Simulation summary

| crystal | space group | case | functional | result | measured |
|---|---|---|---|---|---|
| Sc2MgGeO6 | P21/c | point defect P_O (site 1 of 3), 1 out of 24 | r2SCAN meta-GGA | lattice parameter a 5.080 Å; unit-cell parameter b 5.329 Å; lattice constant c 9.282 Å; ⟨d⟩ from the doped site to its 4 NNs 2.397 Å; relative change in mean atomic volume 5.726 % | - |
| BN | Fmm2 | +0.75% biaxial strain in the (010) plane | rev-vdW-DF2 | lattice parameter a 2.531 Å; unit-cell parameter b 6.562 Å; lattice constant c 4.377 Å | - |
| InGaAl2N4 | P4mm | - | DFT (PBE) | lattice parameter a 2.926 Å; lattice constant c 9.962 Å; density 5.735 g/cm^3; mean distance to the closest neighbouring atom 1.990 Å; mean separation ⟨d⟩ between indium and its 6 closest neighbors 2.318 Å | - |
| HfTi2CN2 | P3m1 | - | DFT (PBE) | lattice parameter a 3.112 Å; lattice constant c 7.560 Å | - |
| CrP | P63/mmc | - | DFT-LDA | lattice parameter a 3.018 Å; lattice constant c 5.905 Å; density 5.917 g/cm^3; mean distance to the closest neighbouring atom 2.284 Å; shortest interatomic distance 2.284 Å | CrP (Pnma): density 5.49 g/cm³ (theoretical density) |
| HgBa | Pm-3m | - | DFT (PBE) | lattice parameter a 4.210 Å | a = 4.125 Å (CsCl type) |
| hexagonal Gd2O3 | P-3m1 | - | DFT (PBEsol) | lattice parameter a 3.705 Å; lattice constant c 5.834 Å; density 8.677 g/cm^3; mean distance to the closest neighbouring atom 2.299 Å; shortest interatomic distance 2.229 Å | Gd2O3 (Ia-3): density 7.41 g/cm³ (288 to 298 K) |
| PtPdGeSi | Pmc21 | - | r2SCAN meta-GGA | lattice parameter a 3.591 Å; unit-cell parameter b 6.136 Å; lattice constant c 5.665 Å | - |
| Ta6Ti | R-3 | - | DFT (PBEsol) | lattice parameter a 12.26 Å; lattice constant c 2.821 Å; density 15.38 g/cm^3; mean distance to the closest neighbouring atom 2.821 Å; mean separation ⟨d⟩ between titanium and its 8 closest neighbors 2.830 Å | - |
| hexagonal CdCsBr3 | - | point defect Al_Cd, 1 out of 6 | DFT (PBEsol) | lattice parameter a 7.569 Å; lattice constant c 6.697 Å; ⟨d⟩ from the doped site to its 6 NNs 2.538 Å; relative change in mean atomic volume -1.410 % | - |
| ordered Ge0.5Si0.5C | R3m | - | DFT (PBE) | lattice parameter a 3.179 Å; lattice constant c 16.28 Å; density 4.361 g/cm^3; mean distance to the closest neighbouring atom 1.777 Å; shortest interatomic distance 1.589 Å | - |
| PtSn3S6Se2 | P1 | point defect Cl_Se (next to 1 Pt and 2 Sn), 1 out of 4 | PBE+D3(BJ) | lattice parameter a 3.677 Å; unit-cell parameter b 6.391 Å; lattice constant c 11.80 Å; ⟨d⟩ from the doped site to its 3 NNs 2.729 Å; relative change in mean atomic volume -0.070 % | - |
| δ-Ni2Al3 | - | - | DFT (PBE) | lattice parameter a 4.042 Å; lattice constant c 4.906 Å; density 4.744 g/cm^3; mean distance to the closest neighbouring atom 2.444 Å; shortest interatomic distance 2.442 Å | a = 4.036, c = 4.897 Å (D5_13), density 4.787 g/cm³ (X-ray) |
| PdZrWS6 | Cm | Se substituting for S (site 3 of 6), 1 in 18 | PBE+D3(BJ) | lattice parameter a 11.39 Å; unit-cell parameter b 3.264 Å; lattice constant c 9.794 Å; ⟨d⟩ from the doped site to its 3 NNs 2.625 Å; relative change in mean atomic volume 0.509 % | - |
| ordered Zr0.25Ti0.75Si | Cmc21 | - | r2SCAN meta-GGA | lattice parameter a 7.354 Å; unit-cell parameter b 10.17 Å; lattice constant c 6.653 Å | - |
| MoWTaP3 | P3m1 | point defect C_P (next to 3 Ta and 3 W), 1 out of 12 | r2SCAN meta-GGA | lattice parameter a 3.238 Å; lattice constant c 9.603 Å; ⟨d⟩ from the doped site to its 6 NNs 2.362 Å; relative change in mean atomic volume -2.178 % | - |
| MgZnO2 | P3m1 | Cl substituting for O (site 5 of 6), 1 in 18 | DFT (PBEsol) | lattice parameter a 3.316 Å; lattice constant c 15.61 Å; ⟨d⟩ from the doped site to its 4 NNs 2.459 Å; relative change in mean atomic volume 4.416 % | - |
| HfZr2TiSi8 | Cm | - | r2SCAN meta-GGA | lattice parameter a 14.48 Å; unit-cell parameter b 3.641 Å; lattice constant c 7.279 Å | - |
| MoWCa2O8 | C2 | point defect N_O (site 1 of 4), with 12.5% nitrogen | DFT (PBE) | lattice parameter a 11.51 Å; unit-cell parameter b 6.623 Å; lattice constant c 5.001 Å; avg. dopant–NN distance 1.846 Å; relative change in mean atomic volume 2.730 % | - |
| AlGa2AsSb2 | - | (010) surface slab, thickness ≈ 9 Å, indexed as {100} in the underlying tetragonal cell | DFT (PBE) | lattice parameter a 4.288 Å; unit-cell parameter b 18.10 Å; mean distance to the closest neighbouring atom 2.580 Å; distance between the outermost atomic planes 7.094 Å | - |
| Pt3Rb2S4 | Fmmm | point defect Ba_Rb, 1 out of 8 | DFT (PBEsol) | lattice parameter a 6.376 Å; unit-cell parameter b 10.77 Å; lattice constant c 12.76 Å; ⟨d⟩ from the doped site to its 18 NNs 3.740 Å; relative change in mean atomic volume -1.337 % | - |
| SnCu3 | P63/mmc | - | DFT (PBE) | lattice parameter a 5.597 Å; lattice constant c 4.301 Å; density 8.804 g/cm^3; mean distance to the closest neighbouring atom 2.645 Å; shortest interatomic distance 2.608 Å | SnCu3 (orthorhombic Cu3Ti type, Pmmn): density 8.9 g/cm³ |
| In2Sc2YN5 | I4mm | point defect Ti_Sc (site 2 of 2), with 10% titanium | DFT (PBEsol) | lattice parameter a 3.273 Å; lattice constant c 23.16 Å; ⟨d⟩ from the doped site to its 6 NNs 2.203 Å; relative change in mean atomic volume -0.368 % | - |
| ordered Zr0.5Ti0.5S2 | Pmmn | vanadium-on-titanium substitution, 1 out of 4 | DFT (PBE) | lattice parameter a 3.557 Å; unit-cell parameter b 4.954 Å; lattice constant c 17.31 Å; ⟨d⟩ from the doped site to its 6 NNs 2.423 Å; relative change in mean atomic volume -0.349 % | - |
| MoWS2Te2 | P3m1 | point defect As_S (next to 3 W), with 12.5% arsenic | rVV10 | lattice parameter a 3.426 Å; lattice constant c 13.10 Å; ⟨d⟩ from the doped site to its 3 NNs 2.569 Å; relative change in mean atomic volume 0.449 % | - |
| HfN | P63/mmc | - | DFT (PBEsol) | lattice parameter a 3.119 Å; lattice constant c 5.382 Å; density 14.10 g/cm^3; mean distance to the closest neighbouring atom 2.248 Å; shortest interatomic distance 2.248 Å | HfN (cubic, Fm-3m): density 13.7 g/cm³ (approximate) |
| Ba3N | P63/mcm | point defect Y_Ba, 1 out of 18 | DFT (PBE) | lattice parameter a 7.609 Å; lattice constant c 6.966 Å; ⟨d⟩ from the doped site to its 2 NNs 2.193 Å; relative change in mean atomic volume -2.980 % | - |
| PbAs2Se2Te2 | R-3m | - | rVV10 | lattice parameter a 4.151 Å; lattice constant c 40.16 Å | - |
| zircon-type ScPO4 | I41/amd | - | DFT (PBE) | lattice parameter a 6.669 Å; lattice constant c 5.830 Å | a = 6.589, c = 5.806 Å (diffraction) |
| ordered ZnS0.5Se0.5 | P3m1 | +1% biaxial strain in the (0001) plane | DFT (PBE) | lattice parameter a 3.985 Å; lattice constant c 6.444 Å | - |
| WMo2Si6 | C222 | Re substituting for W, 1 in 4 | r2SCAN meta-GGA | lattice parameter a 4.578 Å; unit-cell parameter b 7.941 Å; lattice constant c 6.591 Å; ⟨d⟩ from the doped site to its 10 NNs 2.616 Å; relative change in mean atomic volume -0.146 % | - |
| Y2CoGa8 | P4/mmm | - | DFT-LDA | lattice parameter a 4.124 Å; lattice constant c 10.86 Å | a = 4.226, c = 11.04 Å (Ho2CoGa8 type) |